* PbSeSnTe (P4/mmm, no. 123): PBEsol volume 30.1 Å³/atom
* Cl2CsIn (Cmcm, no. 63): PBE volume 37.9 Å³/atom
* BZO (I4/mcm, no. 140): rigid-ion Morse (force field) (remark: doubtful) volume 14.8 Å³/atom [expt.: BaZrO3 (Pm-3m): volume = 14.73 Å³/atom (diffraction)]
* CNNbTa (P3m1, no. 156): r2SCAN volume 13.5 Å³/atom
* BBe2F2O3Rb (R32, no. 155), (0001) in-plane biaxial strain of -1.2%: PET-OMat-S+D3(BJ) (machine-learned potential) volume 12.5 Å³/atom [expt.: unstrained BBe2F2O3Rb (R32): volume = 12.53 Å³/atom (293 K, diffraction)]
* N5Ti4Zr (Immm, no. 71): GFN1-xTB (tight binding) volume 9.3 Å³/atom
* CGe2Si (R3m, no. 160), at p = 8 GPa: PBE volume 14.7 Å³/atom
* Al3As3InN (Cm, no. 8), (001) in-plane biaxial strain of +2%: PBEsol volume 20.4 Å³/atom
* TaZn2 (P6_3/mmc, no. 194), (0001) in-plane biaxial strain of -1%: PET-MAD-S 1.6 (machine-learned potential) volume 14.4 Å³/atom
* N2NbTa (P-6m2, no. 187), P-6m2 configuration, 25% heteroatomic pairs: PET-MAD-S 1.6 (machine-learned potential) volume 10.8 Å³/atom
* GePbSTe (Pmmn, no. 59): PBE volume 27.3 Å³/atom
* HfZrNb2O8 (Amm2): r2SCAN volume 10.8 Å³/atom
* BBe2CsF2O3 (R32, no. 155): PBEsol volume 13.5 Å³/atom [expt.: volume = 13.58 Å³/atom (293 K, diffraction)]
* CNNbV (P3m1, no. 156): PBEsol volume 9.6 Å³/atom
* B2 NiTi (Pm-3m): PBEsol volume 13.1 Å³/atom [expt.: NiTi (P21/m): volume = 13.69 Å³/atom (diffraction)]
* aluminum nitride, ε_[11-20] = +1%, uniaxial: PET-MAD-S 1.6 (machine-learned potential) volume 10.5 Å³/atom [expt.: unstrained AlN (P63mc): volume = 10.43 Å³/atom (diffraction)]
* GePt4Si (P-6m2, no. 187): PBE volume 15.6 Å³/atom
* potassium stannate (Pnma, no. 62), (100) in-plane biaxial strain of +1.5%: PBEsol volume 17.7 Å³/atom [expt.: unstrained K2SnO3 (Pnma): volume = 17.66 Å³/atom (diffraction)]
* gallium(III) nitride, (11-20) in-plane biaxial strain of +1.6%: PET-MAD-S 1.6+D3(BJ) (machine-learned potential) volume 11.5 Å³/atom [expt.: unstrained GaN (P63mc): volume = 11.52 Å³/atom (diffraction)]
* B2 RuSc (Pm-3m, no. 221): r2SCAN volume 16.4 Å³/atom [expt.: volume = 16.43 Å³/atom (diffraction)]
* SrLi4CTe (R3m): PBE volume 18.1 Å³/atom
* Mg4AsBr5 (P-62m): PBEsol volume 28.7 Å³/atom
* NRuV (I-4m2, no. 119): PBE volume 11.0 Å³/atom
* La2CH (R-3m, no. 166): PBEsol volume 18.9 Å³/atom
* Ruddlesden-Popper strontium orthotitanate (I4/mmm, no. 139): PBEsol volume 13.4 Å³/atom [expt.: volume = 13.58 Å³/atom (diffraction)]
* indium bismuthide (Fm-3m, no. 225): SCAN volume 30.4 Å³/atom [expt.: InBi (P4/nmm): volume = 29.88 Å³/atom (diffraction)]
* α-beryllium chloride, (001) in-plane biaxial strain of +1.2%: LDA volume 20.7 Å³/atom [expt.: unstrained BeCl2 (Ibam): volume = 22.58 Å³/atom (diffraction)]
* FeMnCdPb (P4mm), at 1.5 GPa: MACE-MPA-0 (machine-learned potential) volume 18.2 Å³/atom
* HfSi4Ti3 (Pm, no. 6), (001) in-plane biaxial strain of -2%: PBEsol volume 14.8 Å³/atom
* AlBP2 (R3m): LDA volume 15.7 Å³/atom
* WS2 (P-3m1), at 3 GPa: vdW-DF volume 18.6 Å³/atom [expt.: WS2 (R3m) at ambient pressure: volume = 17.74 Å³/atom (diffraction)]
* AsO8TaY2 (Cm, no. 8), (100) in-plane biaxial strain of -1%: PBE volume 12.3 Å³/atom